According to PET-OMat-S (machine-learned potential), Cr3Si-type Nb3Si has a longitudinal sound velocity vl (polycrystalline) of 5.758 km s⁻¹, a S-wave velocity of the polycrystalline material of 2.773 km s⁻¹ and an elastic-constant Debye temperature TD of 362.0 K. In the lab, Nb3Si (Pm-3n) shows a Debye temperature of 310 K (A15).
According to PBE, Zn2CdHgS4 (space group P-42m) has a longitudinal sound velocity vl (polycrystalline) of 4.223 km s⁻¹, a S-wave velocity of the polycrystalline material of 2.127 km s⁻¹ and an elastic-constant Debye temperature TD of 249.3 K.
At the PBEsol level, L10 NiPd (space group P4/mmm) shows a longitudinal sound velocity vl (polycrystalline) of 5.431 km s⁻¹, a S-wave velocity of the polycrystalline material of 2.760 km s⁻¹ and an elastic-constant Debye temperature TD of 395.5 K.
At the PET-OMAD-S (machine-learned potential) level, Ga4AsP3 (space group P-43m) shows a longitudinal sound velocity vl (polycrystalline) of 5.381 km s⁻¹, a S-wave velocity of the polycrystalline material of 3.061 km s⁻¹ and an elastic-constant Debye temperature TD of 368.8 K.
According to PBEsol, zinc-blende cadmium telluride has a longitudinal sound velocity vl (polycrystalline) of 3.215 km s⁻¹, a S-wave velocity of the polycrystalline material of 1.558 km s⁻¹ and an elastic-constant Debye temperature TD of 160.7 K. Measurements on it find a longitudinal speed of sound of 3.35 km/s (zincblende), a transverse speed of sound of 1.7 km/s (zincblende, 300 K) and a Debye temperature of 162 K.
At the PET-OMAD-S (machine-learned potential) level, mercury telluride (HgTe) (space group F-43m) shows a longitudinal sound velocity vl (polycrystalline) of 2.497 km s⁻¹, a S-wave velocity of the polycrystalline material of 1.052 km s⁻¹ and an elastic-constant Debye temperature TD of 108.6 K. When HgTe (F-43m) is measured, the longitudinal speed of sound is 2.76 km/s (298 K) and the Debye temperature is 142 K (sphalerite, 0 K).
According to PET-OMat-S (machine-learned potential), Ge3SnSi2N8 (space group Pm) has a longitudinal sound velocity vl (polycrystalline) of 7.401 km s⁻¹, a S-wave velocity of the polycrystalline material of 3.875 km s⁻¹ and an elastic-constant Debye temperature TD of 554.1 K.
At the SevenNet-l3i5 (machine-learned potential) level, Te (space group Pm-3m) shows a longitudinal sound velocity vl (polycrystalline) of 2.937 km s⁻¹, a S-wave velocity of the polycrystalline material of 1.047 km s⁻¹ and an elastic-constant Debye temperature TD of 110.8 K. Measurements on Te (P3221) find a transverse speed of sound of 1.41 km/s (polycrystal, 98% dense, ultrasonic pulse-echo). Measurements on Te (hexagonal, P3121) find a longitudinal speed of sound of 2610 m/s (293 K). Measurements on Te (trigonal, P3121) find a Debye temperature of 153 K.
According to PBE, diamond cubic silicon has a longitudinal sound velocity vl (polycrystalline) of 8.699 km s⁻¹, a S-wave velocity of the polycrystalline material of 5.243 km s⁻¹ and an elastic-constant Debye temperature TD of 631.3 K. As measured, it has a longitudinal speed of sound of 8433 m/s (diamond structure), a transverse speed of sound of 5845 m/s, or 5.845 km/s (diamond, 298 K) and a Debye temperature of 630 K.
At the PBE level, Ge5C3 (space group P-43m) shows a longitudinal sound velocity vl (polycrystalline) of 6.671 km s⁻¹, a S-wave velocity of the polycrystalline material of 4.083 km s⁻¹ and an elastic-constant Debye temperature TD of 545.9 K.
According to PET-OMAD-S (machine-learned potential), LaAg2 (space group Fd-3m) has a longitudinal sound velocity vl (polycrystalline) of 3.187 km s⁻¹, a S-wave velocity of the polycrystalline material of 1.277 km s⁻¹ and an elastic-constant Debye temperature TD of 153.2 K.
According to PBE, KH (space group Fm-3m) has a longitudinal sound velocity vl (polycrystalline) of 4.449 km s⁻¹, a S-wave velocity of the polycrystalline material of 2.731 km s⁻¹ and an elastic-constant Debye temperature TD of 316.9 K.
At the MACE-MPA-0 (machine-learned potential) level, B1 zirconium nitride shows a longitudinal sound velocity vl (polycrystalline) of 7.667 km s⁻¹, a S-wave velocity of the polycrystalline material of 4.220 km s⁻¹ and an elastic-constant Debye temperature TD of 607.6 K. In the lab, it shows a Debye temperature of 515 K (calorimetric).
According to GFN1-xTB (tight binding), zinc-blende SiGe (space group F-43m) has a longitudinal sound velocity vl (polycrystalline) of 5.953 km s⁻¹, a S-wave velocity of the polycrystalline material of 3.279 km s⁻¹ and an elastic-constant Debye temperature TD of 381.8 K.
At the SevenNet-l3i5 (machine-learned potential) level, Si6Sn5Ge (space group P31m) shows a longitudinal sound velocity vl (polycrystalline) of 4.459 km s⁻¹, a S-wave velocity of the polycrystalline material of 2.494 km s⁻¹ and an elastic-constant Debye temperature TD of 274.6 K.
According to PET-OMat-S+D3(BJ) (machine-learned potential), In3GaAlP4As (space group Cm) has a longitudinal sound velocity vl (polycrystalline) of 5.092 km s⁻¹, a S-wave velocity of the polycrystalline material of 2.803 km s⁻¹ and an elastic-constant Debye temperature TD of 323.7 K.
At the LDA level, Mg2ZnHgSTe3 (space group Pmm2) shows a longitudinal sound velocity vl (polycrystalline) of 3.567 km s⁻¹, a S-wave velocity of the polycrystalline material of 1.651 km s⁻¹ and an elastic-constant Debye temperature TD of 180.5 K.
At the PW91 level, cubic BaSnO3 (space group Pm-3m) shows a longitudinal sound velocity vl (polycrystalline) of 6.098 km s⁻¹, a S-wave velocity of the polycrystalline material of 3.618 km s⁻¹ and an elastic-constant Debye temperature TD of 489.2 K. When it is measured, the longitudinal speed of sound is 6150 m/s, or 6.15 km/s (cubic, single crystal, 298 K), the transverse speed of sound is 3814 m/s (cubic, ceramic, ultrasonic pulse-echo) and the Debye temperature is 522 K (ceramic, from elastic constants, 95% dense, ultrasonic pulse-echo).
According to PBE, Na6SbPS8 (space group P-4) has a longitudinal sound velocity vl (polycrystalline) of 3.839 km s⁻¹, a S-wave velocity of the polycrystalline material of 2.074 km s⁻¹ and an elastic-constant Debye temperature TD of 242.2 K.
At the PET-MAD-S 1.6 (machine-learned potential) level, Al3InP2Sb2 (space group Fmm2) shows a longitudinal sound velocity vl (polycrystalline) of 5.055 km s⁻¹, a S-wave velocity of the polycrystalline material of 2.799 km s⁻¹ and an elastic-constant Debye temperature TD of 313.7 K.
At the PBEsol level, Mg3CdO4 (space group P-43m) shows a longitudinal sound velocity vl (polycrystalline) of 6.439 km s⁻¹, a S-wave velocity of the polycrystalline material of 3.042 km s⁻¹ and an elastic-constant Debye temperature TD of 434.6 K.
According to r2SCAN, Sr4Te3S (space group Pm-3m) has a longitudinal sound velocity vl (polycrystalline) of 3.962 km s⁻¹, a S-wave velocity of the polycrystalline material of 2.338 km s⁻¹ and an elastic-constant Debye temperature TD of 234.9 K.
According to GFN1-xTB (tight binding), AlIn2Ga9N12 (space group Cm) has a longitudinal sound velocity vl (polycrystalline) of 5.376 km s⁻¹, a S-wave velocity of the polycrystalline material of 2.922 km s⁻¹ and an elastic-constant Debye temperature TD of 407.5 K.
According to MEAM (force field), CoCu2 (space group Fm-3m) has a longitudinal sound velocity vl (polycrystalline) of 4.801 km s⁻¹, a S-wave velocity of the polycrystalline material of 2.585 km s⁻¹ and an elastic-constant Debye temperature TD of 356.7 K.